{"compound": "SrCa3Se4", "space_group": "P3m1", "method": "PBE", "formation energy per atom [eV atom⁻¹]": -2.0}
{"compound": "KYS2", "space_group": "R3m", "method": "HSE06", "formation energy per atom [eV atom⁻¹]": -2.1}
{"compound": "BeBrF", "space_group": "Cmc2_1", "method": "r2SCAN+rVV10", "crystallographic density Dx [g/cm³]": 3.22, "decomposition energy (negative if stable) [meV per atom]": 8, "energy of cohesion [eV atom⁻¹]": 4.41}
{"compound": "Mn2SbTe", "space_group": "Pnma", "method": "r²SCAN", "crystallographic density Dx [g/cm³]": 6.44, "energy of cohesion [eV atom⁻¹]": 3.13, "D(EF) [per eV per atom]": 0.27}
{"compound": "LuThIr", "space_group": "Pnma", "method": "r²SCAN", "V/N [Å³/atom]": 25}
{"compound": "LiBaPrTe3", "space_group": "Cmcm", "method": "PBE", "V/N [Å³/atom]": 35}
{"compound": "rock salt LiBr", "method": "HSE06", "V/N [Å³/atom]": 21, "measured": "volume = 20.81 Å³/atom (diffraction)"}
{"compound": "MgPtGe", "space_group": "Pnma", "system": "no spin", "method": "r²SCAN", "formation energy per atom [eV atom⁻¹]": -0.6}
{"compound": "Rb2Lu2TeS3", "space_group": "R3m", "method": "HSE06", "theoretical band-gap energy [eV]": 1.6}
{"compound": "MgZrSb", "space_group": "P4/nmm", "method": "PBE", "V/N [Å³/atom]": 24}
{"compound": "MnFe2Se4", "space_group": "I-42m", "method": "r²SCAN", "formation energy per atom [eV atom⁻¹]": -0.5}
{"compound": "VFeP2", "space_group": "Pmn2_1", "method": "r²SCAN", "theoretical band-gap energy [eV]": 0.0}
{"compound": "CsRbPoF6", "space_group": "F-43m", "method": "DD-r2SCANH with spin-orbit coupling", "theoretical band-gap energy [eV]": 7.5}
{"compound": "Ba2ScReO6", "space_group": "Fm-3m", "method": "r²SCAN", "V/N [Å³/atom]": 14}
{"compound": "GeH4", "space_group": "I2_13", "method": "r2SCAN+rVV10", "theoretical band-gap energy [eV]": 1.4}
{"compound": "KCuF4", "space_group": "I4/mcm", "method": "HSE06+D3", "theoretical direct gap Eg^dir [eV]": 4.26, "crystallographic density Dx [g/cm³]": 3.24}